Within HSE06, HfCr$_{2}$TiN$_{2}$ (Pm) (shear strain of +2.25% between the [100] and [010] directions) (remark: doubtful) is found to have a total magnetic moment per atom of 0.34 μB/atom.
Within r2SCAN, HfZr$_{2}$TiN$_{4}$ (Fmmm) is found to have a DOS within ~0.4 eV of E$_{F}$ of 0.355 states/eV per atom and a ΔE vs. Pmmm order of -9.673 meV per atom.
Y2Ni4AlSi3 (P-4m2) (+0.8% biaxial strain in the (001) plane) was studied in vdW-DF-C09 (remark: doubtful), where its DOS within ~0.2 eV of E$_{F}$ equals 0.537 states/eV per atom.
YAuOS (Cmme) ((001) in-plane biaxial strain of -1%) was studied in HSE06, where its m$_{e}$* equals 1.11 m_0.
Within r2SCAN, BaAs$_{3}$ (P2$_{1}$/c) is found to have an average distance from the As site to its first coordination shell of 2.442 angstrom.
SrLaCu$_{2}$Ga$_{12}$ (I4/mmm) was studied in r2SCAN, where its lattice constant a equals 6.226 angstrom, its unit cell dimension c equals 15.47 angstrom, its crystallographic density D$_{x}$ equals 6.594 g/cm3 and its mean nearest-neighbour distance equals 2.623 angstrom.
Within optB88-vdW, Ag$_{4}$Co (Ibam) is found to have a calculated band gap E$_{g}$ of 0.00 eV.
monoclinic gallium(III) sulfide ((001) in-plane biaxial strain of +1.2%) was studied in PBEsol, where its V/N equals 22.0 Å3/atom. Measurements on unstrained Ga2S3 (Cc) find a volume of 21.34 Å³/atom (294 K, diffraction).
Within HSE06+D3(BJ), Po$_{3}$AsP (P2/c) ((100) in-plane biaxial strain of +2.25%) is found to have a calculated band gap E$_{g}$ of 0.00 eV.
Pt$_{3}$TiTeSe$_{7}$ (Cm) was studied in BEEF-vdW (remark: doubtful: it relaxed to a cell whose proportions differ from the given one's by over 8%), where its calculated band gap E$_{g}$ equals 0.00 eV.
Within HSE06, BaMgSeSO$_{8}$ (R3) (at 10 GPa) is found to have a ΔV/V$_{0}$ of -13.27 %.
Within PBEsol, Mg$_{5}$HgO$_{6}$ (C2/m) is found to have a m$_{h}$* (harmonic average over directions) of 1.143 m_0.
Co$_{2}$PdCu$_{2}$ (C2/m) was studied in PBEsol, where its V/N equals 11.7 Å3/atom.
C$_{14}$H$_{20}$CuF$_{12}$N$_{2}$O$_{2}$ (P2/c) (at 1.5 GPa) was studied in PBEsol+DMFT, where its maximum PM-phase persistent d-shell moment equals 0.760 μB and its largest equal-time local magnetic moment of any d shell equals 0.889 μB.
Ti$_{4}$RuFe$_{3}$ (I4/mmm) (at 2 GPa) was studied in PBEsol (remark: doubtful: the average over energy may be far from the value at the Fermi level itself, and can even change the other way), where its DOS within ~0.4 eV of E$_{F}$ equals 0.462 states/eV per atom.
Within B1WC, TeAsI (C2/m) is found to have a calculated band gap E$_{g}$ of 1.05 eV.